Simulation summary

r2SCAN meta-GGA run on LaAuSbBi in Pmm2, -2% [001] uniaxial strain finished: volume = 27.2 A^3/atom
DFT-LDA run on Bi2O2Se in I4/mmm, applied [001]–[100] shear of +2.25% finished: calculated direct band gap = 1.511 eV
SOGGA run on RbErS2 in R-3m, under 4 GPa finished: volume = 24.0 A^3/atom; vs experiment: RbErS2 (R-3m) at ambient pressure: volume 26.67 Å³/atom (293 K, diffraction)
GGA-PBEsol run on ZnY2GeN4 in I-42m finished: volume = 14.5 A^3/atom
GGA-PBEsol run on MnTiF6 in Fm-3m, (111) in-plane biaxial strain of -1.5% (remark: doubtful) finished: average electron effective mass = 2.48 m0
HSE06 hybrid DFT run on Sn4Se3SC4N4F4 in Pm, -1.5% biaxial strain in the (001) plane finished: calculated direct band gap = 3.638 eV
HSE06+D3 run on monoclinic benzene (C6H6) in P21/c finished: calculated direct band gap = 5.465 eV
HSE06 hybrid DFT run on NiCu6Al in P4/mmm finished: D(E) averaged from about 0.2 eV below to about 0.2 eV above EF = 0.300 states/eV per atom
B3LYP run on KLaTi2O6 in Amm2, input geometry with Cm symmetry finished: calculated bandgap = 3.73 eV
GGA-PBEsol run on SrYAgSe3 in Cmcm, (100) plane strained biaxially by +1.5%, remaining dimensions unchanged finished: hole effective mass mh* harmonically averaged over directions = 0.370 m0, E(ε) − E(0) = 3.561 meV/atom, direction-averaged in-plane stress σip (positive for tension) = 1.549 GPa
PBEsol+DMFT run on FeO2Br in C2/m finished: maximum PM-phase persistent d-shell moment = 4.771 Bohr magnetons, max. d-shell μ_inst = 4.793 Bohr magnetons
HSE06 hybrid DFT run on W in Im-3m finished: D(E) averaged from about 0.2 eV below to about 0.2 eV above EF = 0.303 states/eV per atom, mean magnitude of the group velocity on the Fermi surface = 9.783 10⁵ m/s
r2SCAN meta-GGA run on Ti3Pt2NiSi3 in Cm finished: volume = 16.0 A^3/atom
WC run on Sr2NiCu in P63/mmc finished: E_form = -0.02 eV atom⁻¹
GGA-PBEsol run on Ce2O2Te in I4/mmm (remark: doubtful) finished: largest local spin magnetic moment μ_spin = 0.821 Bohr magnetons
GGA-PBEsol run on CsKSF6 in P312 finished: calculated direct band gap = 4.104 eV
r2SCAN meta-GGA run on Cs2K3AuO2Te in P-4m2 finished: E_form = -1.16 eV atom⁻¹
DFT-LDA run on ZrSn2S6 in P-3m1 finished: average electron effective mass = 0.63 m0
r2SCAN+D3(BJ) run on C8H12N4 in P-1, -2.4% [001] uniaxial strain finished: volume = 9.2 A^3/atom; vs experiment: unstrained C8H12N4 (P-1): volume 9.86 Å³/atom (183 K, diffraction)
WC run on LuHI2 in P63/mmc finished: calculated bandgap = 2.76 eV
GGA-PBEsol run on ScU3Cu8Si8 in I4mm finished: lattice constant a = 5.590 angstrom, lattice parameter c = 19.21 angstrom, crystallographic density Dx = 8.256 g cm⁻³, mean nearest-neighbour distance = 2.442 angstrom, shortest Cu–neighbor distance in the first coordination shell = 2.254 angstrom, maximum first-shell bond length around copper = 2.372 angstrom
GGA-PBEsol run on InGeP in P63mc, (11-20) plane strained biaxially by -4.5%, remaining dimensions unchanged (remark: doubtful) finished: E(ε) − E(0) = 31.82 meV/atom
N12 run on KAl6 in Pm-3m finished: D(E) averaged from about 0.2 eV below to about 0.2 eV above EF = 0.622 states/eV per atom, isotropic shear modulus μ (Hill approximation) = 5.31 GPa, E_Hill = 15.13 GPa, c11 = 62.85 GPa, c12 = 18.03 GPa, c44 = 0.75 GPa
PET-OMat-S (machine-learned potential) run on Ti3C2N in Immm finished: isotropic shear modulus μ (Hill approximation) = 177.4 GPa, E_Hill = 429.8 GPa, Poisson's ratio from the Hill-averaged bulk and shear moduli = 0.211, longitudinal wave velocity of the polycrystalline aggregate = 9.812 km s⁻¹, isotropic aggregate VS = 5.937 km s⁻¹, θD from the mean sound velocity = 907.2 K
DFT-LDA run on CrAsSiO in Pmmn, +−+− spin arrangement (remark: doubtful) finished: D(E) averaged from about 0.4 eV below to about 0.4 eV above EF = 0.321 states/eV per atom
HSE12 run on C2Br6Zn in P21/c, under 2 GPa finished: calculated direct band gap = 4.026 eV
PBEsol+DMFT run on Mn3PdNi4 in I4/mmm finished: calculated bandgap = 0.00 eV
TASK run on W3S2Se2Te2 in P3m1, under 1.5 GPa finished: average electron effective mass = 0.59 m0
GGA-PBEsol run on Ti2VAu in P42/mmc finished: volume = 15.2 A^3/atom
DD-r2SCANH run on C28H22O2S4 in P21/c, under 4 GPa finished: calculated bandgap = 1.73 eV
GGA-PBEsol run on rock-salt SnSe in Fm-3m, (111) plane strained biaxially by +2.25%, remaining dimensions unchanged finished: E(ε) − E(0) = 9.744 meV/atom, direction-averaged in-plane stress σip (positive for tension) = 2.557 GPa
OFR2 run on Nb3TiC2Sn2 in P3m1 finished: volume = 15.5 A^3/atom